First-principles data

rVV10 run on C14H10N4S4 (C2/m), -1.2% uniaxial strain along [001] finished: atomic volume = 11.0 Å³/atom
PET-OMat-S (machine-learned potential) run on orthorhombic CoMo₅Ta₂ (Pmmm) finished: atomic volume = 15.7 Å³/atom
HSE06 hybrid DFT run on triclinic Al₂PSb (P1) finished: atomic volume = 24.5 Å³/atom
vdW-DF-C09 run on orthorhombic Li₂RbCsBr₄ (Imm2) finished: atomic volume = 31.1 Å³/atom
rev-vdW-DF2 run on monoclinic TiMo₃S₇Te (Pm) finished: atomic volume = 18.9 Å³/atom
SG4 run on tetragonal AlCu₄Sc₅ (P4/mmm), uniaxially strained by +1.5% along [100] finished: atomic volume = 17.3 Å³/atom
PET-MAD-S 1.6 (machine-learned potential) run on La3CuZn2CdSi2 (Amm2) finished: atomic volume = 22.4 Å³/atom
EAM (force field) run on cubic CuTi₃ (Pm3̄m) finished: atomic volume = 16.4 Å³/atom [experiment: CuTi3 (P4/mmm): volume = 15.53 Å³/atom (diffraction)]
GFN1-xTB (tight binding) run on rhombohedral Ga₂In₂BAs₅ (R3m) finished: atomic volume = 22.7 Å³/atom
MACE-MPA-0+D3(BJ) (machine-learned potential) run on monoclinic SeOI₂ (P2₁/c), external pressure of 1 GPa finished: atomic volume = 29.1 Å³/atom
PET-OMat-S (machine-learned potential) run on orthorhombic Ag₃Mo₅ (Cmm2) finished: atomic volume = 16.4 Å³/atom
DFT (PBEsol) run on monoclinic Hf₃Sc₂YN₆ (C2/m) finished: atomic volume = 11.7 Å³/atom
CHGNet 0.3.0 (machine-learned potential) run on rhombohedral CuPtRh₃ (R3m), external pressure of 2.5 GPa finished: atomic volume = 14.0 Å³/atom
r2SCAN meta-GGA run on orthorhombic In₂Sc₃LuF₁₄ (Imm2) finished: atomic volume = 14.9 Å³/atom
MACE-MPA-0 (machine-learned potential) run on Sc5Ag4Cd (P4/mmm) finished: atomic volume = 20.8 Å³/atom
DFT (PBEsol) run on LaPdGeN (P4/nmm) finished: atomic volume = 17.1 Å³/atom